{"compound": "TiSiC2", "space_group": "P63mc", "method": "TPSS", "atomic volume [A^3/atom]": 11.8}
{"compound": "wurtzite BP", "system": "uniaxial [11-20] strain of +3%, laterally clamped", "method": "GGA-PBE", "mean nearest-neighbour (NN) spacing [Å]": 1.970, "shortest B nearest-neighbour distance [Å]": 1.970, "maximum first-shell B–neighbour separation r_max [Å]": 1.996}
{"compound": "Cd2As3I", "space_group": "C2/c", "method": "GGA-PBE", "direction-averaged hole mass m_h (harmonic mean) [m_e]": 0.527}
{"compound": "rock-salt GeTe", "space_group": "Fm-3m", "method": "HSE", "computed band-gap energy [eV]": 0.26, "measured": "GeTe (distorted rock salt, R3m): band gap 0.6 eV"}
{"compound": "VAg3", "space_group": "Pm-3m", "system": "under uniaxial strain of +1% in the [111] direction", "method": "MACE-MPA-0 (machine-learned potential)", "atomic volume [A^3/atom]": 17.8}
{"compound": "ordered Hf0.5Zr0.5O2", "space_group": "P21/m", "system": "(001) biaxial strain, ε_∥ = +2%, ε_⊥ = 0", "method": "HSE06@PBE", "computed minimum direct band gap [eV]": 6.292}
{"compound": "Cr5B3", "space_group": "I4/mcm", "system": "under uniaxial strain of -1.2% in the [001] direction", "method": "GGA-PBE", "atomic volume [A^3/atom]": 9.1, "measured": "unstrained Cr5B3 (I4/mcm): volume 9.18 Å³/atom (diffraction)"}
{"compound": "Sr2AgAuSb2", "space_group": "P-6m2", "method": "GGA-PBE", "computed band-gap energy [eV]": 0.00}
{"compound": "brownmillerite Sr2In2O5", "space_group": "Ima2", "system": "uniaxial [100] strain of +1.6%, laterally clamped", "method": "r²SCAN", "mean nearest-neighbour (NN) spacing [Å]": 2.177, "shortest Sr nearest-neighbour distance [Å]": 2.506, "maximum first-shell Sr–neighbour separation r_max [Å]": 2.823}
{"compound": "Li2PtGa", "space_group": "F-43m", "system": "under biaxial strain of +3% in the (110) plane", "method": "GGA-PBEsol", "N(E) within ~0.2 eV of E_F [states/eV per atom]": 0.346, "average Fermi velocity [10⁵ m/s]": 8.454, "elastic strain energy [meV per atom]": 11.64, "average in-plane stress (tensile positive) [GPa]": 4.349}
{"compound": "InScSi2O7", "space_group": "C2", "method": "r²SCAN", "direction-averaged hole mass m_h (harmonic mean) [m_e]": 2.435}
{"compound": "ordered AlP0.25Sb0.75", "space_group": "P-4m2", "system": "+3% shear, axes [001] and [110]", "method": "GGA-PBEsol", "mean nearest-neighbour (NN) spacing [Å]": 2.563, "shortest P nearest-neighbour distance [Å]": 2.446, "maximum first-shell P–neighbour separation r_max [Å]": 2.464}
{"compound": "ordered Sn0.25Ge0.25Si0.5O2", "space_group": "Pm", "method": "GGA-PBEsol", "atomic volume [A^3/atom]": 9.3}
{"compound": "NaTiSSe", "space_group": "Pmm2", "system": "(001) biaxial strain, ε_∥ = +3%, ε_⊥ = 0", "method": "PET-OMat-S (machine-learned potential)", "elastic strain energy [meV per atom]": 10.75, "average in-plane stress (tensile positive) [GPa]": 2.008}
{"compound": "In2PBr", "space_group": "P-6m2", "method": "HSE", "computed band-gap energy [eV]": 1.08}
{"compound": "wurtzite GaP", "space_group": "P63mc", "method": "GGA-PBEsol", "atomic volume [A^3/atom]": 20.1, "measured": "GaP (F-43m): volume 20.24 Å³/atom (diffraction)"}